First-principles data

compound	symmetry	system	method	volume [A^3/atom]	experimental value
ZnCuH<sub>3</sub>	Pm-3m	-	PET-OMat-S (machine-learned potential)	8.7	-
MoWS<sub>2</sub>Se<sub>2</sub>	P-6m2	-4.5% (0001) biaxial strain	PBE+D3(BJ)	17.2	-
Nb<sub>5</sub>TaP<sub>6</sub>	R32	at p = 3 GPa	PBE	15.7	-
TiZrLaLiO<sub>6</sub>	P2/m	-	MACE-MPA-0 (machine-learned potential)	12.7	-
SnZn<sub>2</sub>SiO<sub>6</sub>	R3	-2.4% (0001) biaxial strain	MACE-MPA-0 (machine-learned potential)	10.3	-
Pt<sub>6</sub>PbCaO<sub>8</sub>	Pm-3	-	MACE-MPA-0 (machine-learned potential)	12.7	-
bcc Fe	-	-	CHGNet 0.3.0 (machine-learned potential)	11.5	volume = 11.77 Å³/atom (300 K, diffraction)
SnO<sub>2</sub>	P4<sub>2</sub>/nmc	-	LDA	11.3	SnO2 (P42/mnm): volume = 11.92 Å³/atom (diffraction)
CsCl-type HgLa	-	-	PET-OMAD-S (machine-learned potential)	28.2	volume = 28.85 Å³/atom (diffraction)
HfGe2Si3N8	Cm	-	PET-OMat-S (machine-learned potential)	9.9	-
ZnPb<sub>2</sub>S<sub>2</sub>Te	I4mm	at p = 4.5 GPa	PBE	26.4	-
Mo<sub>2</sub>Ni	Fm-3m	-	PBE	15.8	-
rutile RuO<sub>2</sub>	-	-0.5% axial strain in the [001] direction	PBEsol	10.3	unstrained RuO2 (P42/mnm): volume = 10.45 Å³/atom (diffraction)
L12 Al<sub>3</sub>Sc	-	-	vdW-DF-C09	17.2	-
Ba2ZrSnO6	P4/mmm	-1.2% biaxial strain in the (001) plane	MACE-MPA-0 (machine-learned potential)	14.8	-
zinc-blende Si<sub>0.5</sub>Ge<sub>0.5</sub>	-	-	r²SCAN	21.3	-